Computed values

LiSbSeS (Pm, #6) was studied in PBE, where its volume equals 23.7 Å³/atom.
A (112̄0)-oriented surface of PbSnSeTe (R3m, #160) (4.5 Å film) was studied in LAK, where its ionization potential (IP) equals 4.79 eV.
Within PBEsol, HfTi₂Nb₃CN₅ (Cm, #8) is found to have an electronic density of states near the Fermi level (within about 0.4 eV) of 0.402 states/eV per atom.
In₂GaTe₂Se (P3m1, #156) was studied in PBEsol, where its a-axis length equals 4.198 Å and its c lattice constant equals 10.27 Å.
A (110)-oriented surface of Sr₂SeS (P4/mmm, #123) (12.4 Å film) was studied in PET-OMat-S (machine-learned potential), where its surface energy equals 0.34 J/m².
A (0001)-oriented surface of hexagonal Lu₂O₃ (11.5 Å film) was studied in revPBE+D3, where its ionization potential (IP) equals 6.17 eV.
Within PBEsol, TiTa2N3 (I4/mmm) is found to have an a-axis length of 3.064 Å, a c lattice constant of 12.97 Å, a density of 12.31 g/cm3, an average distance from each atom to its closest neighbor of 2.127 Å and a minimum interatomic distance of 2.107 Å.
Within r²SCAN+rVV10, the (11-20) surface of TaPbSe2 (P-6m2) (6.8 Å film) (remark: doubtful: it includes the strain energy of another functional's geometry) is found to have a surface energy of 1.03 J/m².
A 2D slab of Hf₂ZrTiS₈ (P2/m, #10) (2 layers) was studied in vdW-DF-C09, where its computed band gap equals 0.63 eV.
AlB2-type NbB2 (P6/mmm) was studied in r²SCAN+D3(BJ)-ATM, where its electronic density of states near the Fermi level (within about 0.4 eV) equals 0.313 states/eV per atom.
B2 ScAg (Pm3̄m, #221) was studied in PET-MAD-S 1.6 (machine-learned potential), where its volume equals 20.0 Å³/atom. Experiment gives it a volume of 19.86 Å³/atom (diffraction).
Within SevenNet-l3i5 (machine-learned potential), a (001)-oriented surface of monoclinic HfO₂ (10.6 Å film) is found to have a surface energy of 1.32 J/m².
A (111)-oriented surface of Pd (13.4 Å film) was studied in PW91, where its electron work function equals 5.28 eV. When it is measured, the work function is 5.55 eV ((111) face).
Within PET-MAD-S 1.6 (machine-learned potential), a neutral vacant indium site (Va_In) in AuInGa (F4̄3m, #216) (24-atom cell, from the pure elements) is found to have a defect formation enthalpy ΔHf of 1.06 eV.
A neutral vacant antimony site (Va_Sb) (8-fold site) in Hf₂GaSb₃ (P4̄m2, #115) (24-atom cell, from the pure elements) was studied in PBEsol, where its defect formation enthalpy ΔHf equals 2.40 eV.
Within LDA, a (001)-oriented surface of FeSi-type RhSn (5.1 Å film) is found to have an electronic density of states near the Fermi level (within about 0.2 eV) of 0.562 states/eV per atom.
TiSiO₄ (Pmn2₁, #31) was studied in PBE, where its harmonic mean of the directional hole effective masses equals 1.771 m0.
IrPtSi₂ (P2₁/m, #11) was studied in PBE, where its electronic density of states near the Fermi level (within about 0.4 eV) equals 0.162 states/eV per atom.
Si substituting for P (site 1 of 5) in Ga3Al3P5As (P3m1) (20% Si) was studied in PBEsol, where its computed gap between the highest occupied and lowest unoccupied levels equals 0.000 eV.
A neutral vacant indium site (Va_In) in In₂PAs (P4̄m2, #115) (32-atom cell) was studied in HSE06 (remark: doubtful), where its total spin moment ms of the cell equals 3 μ_B.
SrCo₂As₂ (I4/mmm, #139) was studied in PET-OMat-S (machine-learned potential), where its volume equals 18.3 Å³/atom.
Within PBE+D3(BJ), an iodine atom occupying a tellurium lattice site (I_Te) (site 6 of 7) in Bi₂Sb₄Se₂Te₇ (Cm, #8) (14.3% I) is found to have a computed maximum bandgap in the neighbourhood of the Fermi energy of 0.235 eV and a computed gap between the highest occupied and lowest unoccupied levels of 0.000 eV.
TaNb₃N₄ (Imm2, #44) was studied in PET-MAD-S 1.6 (machine-learned potential), where its modulus of rigidity (Hill average) equals 208.3 GPa, its isotropic Young's modulus in the Voigt–Reuss–Hill (VRH) scheme equals 498.8 GPa, its Poisson's ratio νH in the Hill approximation equals 0.197, its polycrystalline longitudinal sound velocity equals 7.497 km/s, its speed of sound (shear waves, polycrystal) equals 4.606 km/s and its Debye temperature from elastic constants equals 682.5 K.
A (010)-oriented surface of MgZn₂SeTe₂ (Imm2, #44) (8.6 Å film) was studied in PBEsol, where its computed direct gap Eg,dir equals 1.497 eV.
Within PET-OMat-S+D3(BJ) (machine-learned potential), GeSiP2 (Cm) is found to have a modulus of rigidity (Hill average) of 27.38 GPa and an isotropic Young's modulus in the Voigt–Reuss–Hill (VRH) scheme of 62.46 GPa.
A carbon atom occupying a nitrogen lattice site (C_N) (next to 1 Pb and 3 Si) in PbSi₅N₈ (R3̄m, #166) (1 in 16) was studied in rVV10, where its computed maximum bandgap in the neighbourhood of the Fermi energy equals 0.715 eV and its computed gap between the highest occupied and lowest unoccupied levels equals 0.000 eV.
Within PET-OMat-S (machine-learned potential), a (112̄0)-oriented surface of NbTaC (P3m1, #156) (4.7 Å film) is found to have a surface energy of 3.06 J/m².
Within MACE-MPA-0 (machine-learned potential), a (101)-oriented surface of CdIn₂Se₄ (I4̄2m, #121) (10.4 Å film) is found to have a surface energy of 0.36 J/m².
Au substituting for Rh in RhCo (R-3m) (1 in 16) was studied in PBE, where its a-axis length equals 2.653 Å, its c lattice constant equals 12.77 Å, its doped-site bond distance d_avg, averaged over the 12 nearest neighbours equals 2.681 Å and its ΔV/V (per-atom volumes) equals 0.968 %.
Within r2SCAN, a cadmium atom occupying an indium lattice site (Cd_In) in AuAg₉In₂ (P4/mmm, #123) (1 in 4) is found to have an a-axis length of 4.155 Å, a c lattice constant of 12.48 Å, a doped-site bond distance d_avg, averaged over the 12 nearest neighbours of 2.948 Å and a ΔV/V (per-atom volumes) of -0.430 %.
Within PBE+D3(BJ), a 2D slab of GaS is found to have an ionization potential (IP) of 6.00 eV.
Within HSE06, a neutral tin-on-silicon antisite defect (Sn_Si) (4-fold site) in SnSi₃O₈ (Immm, #71) (36-atom cell) is found to have a computed maximum bandgap in the neighbourhood of the Fermi energy of 5.064 eV and a computed gap between the highest occupied and lowest unoccupied levels of 5.064 eV.